Formula & Space group & System & measured & Method & Remark & Result \\
\hline
Zn4SSe3 & Cc & - & - & PBEsol & doubtful: it relaxed to a cell whose proportions differ from the given one's by over 8% & atomic volume 21.5 Å3/atom \\
Hf3Ti2NbN6 & Amm2 & strained +2.25% in shear between [001] and [010] & - & LDA & - & density of states within about 0.4 eV of the Fermi energy 0.350 states/eV per atom \\
RuNi3GeSi3 & Pm & - & - & PET-OMat-S (machine-learned potential) & without LO-TO splitting & ω_max(Γ) 436 cm^-1 \\
PtNiGeSi & Pm & - & - & PET-OMat-S (machine-learned potential) & - & lowest zone-center optical phonon frequency (negative if imaginary) 70.73 cm^-1 \\
HgCdS2 & P3m1 & with the lattice vectors of HgZnS2 & - & HSE06 & - & calculated VBM–CBM gap 1.35 eV \\
GaAl2N3 & Cm & 44% unlike-species pairs, Cm ordering & GaAl2N3 (alloy, P63mc): band gap = 4.87 eV (film, optical transmittance and reflectance) & HSE06@PBE & - & calculated minimum direct band gap 4.681 eV \\
W3MoO12 & I4mm & - & - & r2SCAN+rVV10 & doubtful & electron effective mass m* 0.25 m_0 \\
Bi3AlO6 & R3 & - & - & PBE & doubtful & reciprocal of the direction-averaged inverse hole effective mass 1.826 m_0 \\
Nb2PtNiSi2 & P21/m & - & - & PBEsol & - & atomic volume 14.1 Å3/atom \\
ReMoO5 & Cc & P = 8 GPa & - & PBE & - & distance from rhenium to the furthest atom in its first coordination sphere 2.038 Å; volume change -4.958 % \\
ZrNbN2 & P4/mmm & - & - & r2SCAN & - & density of states within about 0.2 eV of the Fermi energy 0.415 states/eV per atom; ⟨vF⟩ 8.943 10⁵ m/s \\
HfZr2TiSe8 & P-42m & - & - & WC & doubtful: it includes the strain energy of another functional's geometry & ΔEf -1.03 eV atom⁻¹ \\
Pb2CGe & P3m1 & - & - & PBE & - & atomic volume 25.7 Å3/atom \\
K2Pb2Cr2O7 & P-3 & - & - & PBE+U & - & length of lattice vector a 5.901 Å; c lattice constant 8.137 Å \\
Pt4S3Se3Te2 & Pm & - & - & LDA & - & density of states within about 0.4 eV of the Fermi energy 0.432 states/eV per atom \\
Ga2TeS & R-3m & under biaxial strain of -0.5% in the (10-10) plane & - & revTPSS & - & density of states within about 0.2 eV of the Fermi energy 0.431 states/eV per atom; ⟨vF⟩ 8.276 10⁵ m/s \\
zinc-blende aluminum nitride & - & under biaxial strain of -1% in the (111) plane & unstrained AlN (P63mc): volume = 10.43 Å³/atom (diffraction) & MEAM (force field) & - & atomic volume 10.3 Å3/atom \\
germanium carbide & P63/mmc & P = 1 GPa & - & rev-vdW-DF2 & without LO-TO splitting & ω_max(Γ) 849 cm^-1 \\
Ga2AlP2As & P3m1 & - & - & WC & - & calculated VBM–CBM gap 1.07 eV \\
cubic perovskite lanthanum aluminate & - & under biaxial strain of +1.6% in the (001) plane & - & PBE & without LO-TO splitting & ω_max(Γ) 690 cm^-1 \\
WMo3O12 & Pm & - & - & HSEsol & - & calculated VBM–CBM gap 2.52 eV \\
Ruddlesden-Popper La2CoO4 & I4/mmm & spins antiparallel between neighbouring (101) planes & - & PBE & - & density ρ 7.071 g/cm^3; ⟨dNN⟩ 2.148 Å \\
TiSiC2 & R3m & - & - & PBEsol & - & C13 101.5 GPa; C33 371.9 GPa; C44 24.16 GPa; Poisson's ratio (Voigt–Reuss–Hill average) 0.347 \\
cadmium iodide & - & isolated sheet, biaxial in-plane strain ε = -1.5% & - & PBEsol & - & lowest zone-center optical phonon frequency (negative if imaginary) 52.14 cm^-1 \\